First-principles data

Compound & Space group & System & Functional & Volume per atom [Å³/atom] & measured \\
\hline
CdTe (cadmium telluride) & - & - & Stillinger-Weber (force field) & 34.0 & volume = 34.01 Å³/atom (diffraction) \\
Sn$_{2}$Cs$_{2}$Cl$_{3}$Br$_{3}$ & #115 & uniaxial [100] strain of +2.4% & PBE & 39.3 & - \\